First-principles data

## HfNbTiN3 (I4mm, tetragonal), at the lattice parameters of HfZrTiN3
DFT (PBEsol) results
resistivity times mean free path, ρλ (along c): 37.78 10⁻¹⁶ Ω m²

## ZrTi2N3 (P-3m1)
DFT (PBEsol) results
phonon-limited resistivity at 300 K: 16.3 μΩ cm

## CaCu5-type LaCu5
DFT (PBEsol) results
density: 8.338 g/cm³
mean distance to the nearest neighbour: 2.575 Å
lattice constant a: 5.093 Å
lattice constant c: 4.048 Å
mean distance from the Cu site to its first shell of neighbours: 2.517 Å
lab value: a = 5.186, c = 4.11 Å (D2d)

## B2AlP2Sb (P3m1, trigonal)
DFT-LDA results
remark: doubtful: the gap is so narrow that the bands may be inverted
hole mass (harmonic mean over directions): 0.287 m_e

## B20 ruthenium monosilicide
DFT (PBEsol) results
volume: 12.9 Å³/atom

## rock-salt tin(II) telluride, at 6 GPa
DFT (PBE) results
bulk modulus: 67 GPa
lab value: SnTe (cubic, Fm-3m) at ambient pressure: bulk modulus 45.7 GPa (single crystal, 80 K, from single-crystal elastic constants)

## 2H-tin disulfide (P-3m1, trigonal), +1% (0001) biaxial strain, out-of-plane dimension fixed
PBE+D3(BJ) results
remark: without LO-TO splitting
highest zone-center phonon frequency: 326 cm-1
lab value: unstrained SnS2 (P-3m1): highest zone-centre phonon 339 cm⁻¹ (single crystal, room-temperature far-infrared reflectivity)

## wurtzite cadmium telluride
DFT (PBEsol) results
remark: without LO-TO splitting
highest zone-center phonon frequency: 145 cm-1
lab value: CdTe (F-43m): highest zone-centre phonon 141 cm⁻¹ (Raman scattering)

## ScCuS2 (P3m1), +0.8% uniaxial strain along [0001]
rev-vdW-DF2 results
mean electron effective mass: 0.73 m_e

## SrLa (P4/mmm, tetragonal)
PET-OMAD-S (machine-learned potential) results
remark: doubtful: the cell and its end members may not have kept one structure
energy of mixing from Sr and La in the Fm-3m structure: 226.5 meV/atom

## InP (indium phosphide)
mBJ results
theoretical band gap: 1.62 eV
lab value: band gap 1.35 eV (sphalerite, at Γ)

## AgCuAl (F-43m, cubic)
DFT (r2SCAN) results
remark: without LO-TO splitting
highest zone-center phonon frequency: 238 cm-1